Computed values

C₂₈F₁₄S₂ (P1̄) by DD-RSH-CAM → computed smallest valence-to-conduction band gap at the same k-point 3.515 eV
Ag₂TlCsBr₄ (I222) by DFT-HSE06 (remark: doubtful: this method may have relaxed the cell to another structure than the given one) → computed smallest valence-to-conduction band gap at the same k-point 4.178 eV, modulus of rigidity (Hill average) 2.17 GPa, modulus of elasticity (Hill average) 5.92 GPa
TlGaCl6 (C2) by DFT-PBEsol → computed smallest valence-to-conduction band gap at the same k-point 2.492 eV
Nb₂PdS₆ (C2/m), uniaxial [010] strain of +2% by HSE06+D3(BJ) (remark: doubtful) → computed smallest valence-to-conduction band gap at the same k-point 0.740 eV
C₆H₁₂S₂ (P1̄) by GW (G0W0@r²SCAN) → computed smallest valence-to-conduction band gap at the same k-point 4.984 eV
Cu2GeSeS2 (Cc) by DFT-HSE06 → computed smallest valence-to-conduction band gap at the same k-point 0.989 eV
PbZnF₆ (P3̄) by DFT-r2SCAN → computed smallest valence-to-conduction band gap at the same k-point 1.298 eV
Tl2ZnF4 (I4/mmm), +2% biaxial strain in the (001) plane by HSEsol → computed smallest valence-to-conduction band gap at the same k-point 4.901 eV, median of the energy distribution of optical transitions 8.763 eV
Sn₄SeS₅Te₂ (P1) by r²SCAN+SOC (remark: doubtful: the gap is so narrow that the bands may be crossed or inverted) → computed smallest valence-to-conduction band gap at the same k-point 0.165 eV
C₈H₁₀ClN₃O (P1̄), at 0.5 gigapascals by rVV10 → computed smallest valence-to-conduction band gap at the same k-point 2.674 eV
In₂Al₂PAsSb₂ (Amm2) by DFT-PBEsol → computed smallest valence-to-conduction band gap at the same k-point 0.178 eV
Lu2Ni2O7 (Fd-3m) by DFT-HSE06 → computed smallest valence-to-conduction band gap at the same k-point 1.918 eV, modulus of rigidity (Hill average) 133.0 GPa, modulus of elasticity (Hill average) 332.8 GPa, C11 386.2 GPa, C12 141.0 GPa, C44 140.4 GPa
AgMg₂F₅ (Cmcm), (001)-plane biaxial strain: -1% by DFT-HSE06 → computed smallest valence-to-conduction band gap at the same k-point 4.333 eV, ΔE vs. the undeformed cell 1.034 meV/atom, average in-plane stress (σxx + σyy)/2 (tensile > 0) -1.323 GPa
Zn2PN3 (Cmc21), +1.2% uniaxial strain along [100] by DFT-PBEsol → computed smallest valence-to-conduction band gap at the same k-point 3.369 eV
LiRbGeF₆ (P312), (112̄0)-plane biaxial strain: +1% by DFT-HSE06 → computed smallest valence-to-conduction band gap at the same k-point 8.655 eV, median of the energy distribution of optical transitions 18.46 eV, ΔE vs. the undeformed cell -0.021 meV/atom, average in-plane stress (σxx + σyy)/2 (tensile > 0) 0.501 GPa
C₂₂H₂₄S₄ (P1̄) by r²SCAN+rVV10 → computed smallest valence-to-conduction band gap at the same k-point 1.860 eV
KMgPO4 (P21/c) by DSH → computed smallest valence-to-conduction band gap at the same k-point 9.477 eV
defect chalcopyrite Al₂CdTe₄ by HSE06@PBE → computed smallest valence-to-conduction band gap at the same k-point 2.394 eV
CdSnO3 (R-3c), -2% biaxial strain in the (0001) plane by DFT-HSE06 → computed smallest valence-to-conduction band gap at the same k-point 2.656 eV, median of the energy distribution of optical transitions 10.32 eV; vs experimental value: unstrained CdSnO3 (Pnma): optical gap = 3.0 eV (at an unstated temperature)
ordered Al₀.₆₂₅Ga₀.₃₇₅N (C222), uniaxial [100] strain of +0.75% by DFT-HSE06 → computed smallest valence-to-conduction band gap at the same k-point 3.799 eV, ΔE vs. the undeformed cell 0.684 meV/atom, tension-positive uniaxial stress 3.670 GPa
C₂I₄O₂Pt₂ (C2/c), (001)-plane biaxial strain: -1.5% by r²SCANh → computed smallest valence-to-conduction band gap at the same k-point 2.491 eV
InSeBr (P3m1) by HSE06+D3 → computed smallest valence-to-conduction band gap at the same k-point 2.653 eV, median of the energy distribution of optical transitions 6.677 eV
TiSeS₄ (P2/m), constrained to the ZrSeS₄ lattice by DD-RSH-CAM → computed smallest valence-to-conduction band gap at the same k-point 1.042 eV
SnCdPb₂S₄ (P4mm), (001)-plane biaxial strain: +1% by BEEF-vdW (remark: doubtful: the gap is so narrow that the bands may be crossed or inverted) → computed smallest valence-to-conduction band gap at the same k-point 0.297 eV
Tl2SeCl4Br2 (I4/mmm) by DFT (LDA) → computed smallest valence-to-conduction band gap at the same k-point 2.415 eV
Na2UO4 (Pbam), +3% shear strain between [010] and [100] by DFT-HSE06 → computed smallest valence-to-conduction band gap at the same k-point 3.889 eV, hole effective mass (harmonic mean over directions) 3.209 m0
BiMoN3 (Ama2) by DD-r²SCANH → computed smallest valence-to-conduction band gap at the same k-point 1.787 eV, median of the energy distribution of optical transitions 4.361 eV
C₄H₆ (C2/m) by r²SCAN+D3(BJ) → computed smallest valence-to-conduction band gap at the same k-point 5.371 eV
PtSi2O4 (P21/c) by CAM-B3LYP → computed smallest valence-to-conduction band gap at the same k-point 5.412 eV, median of the energy distribution of optical transitions 12.48 eV
ordered Ba₀.₅Sr₀.₅Te (P4/mmm) by DFT-PBEsol → computed smallest valence-to-conduction band gap at the same k-point 1.481 eV
SiSe₂ (P2₁/c) by evGW0@PBEsol → computed smallest valence-to-conduction band gap at the same k-point 3.996 eV
Cs4K2SbP (P-6m2), -1% uniaxial strain along [0001] by DFT-HSE06 → computed smallest valence-to-conduction band gap at the same k-point 0.861 eV, ΔE vs. the undeformed cell 0.274 meV/atom, tension-positive uniaxial stress -0.189 GPa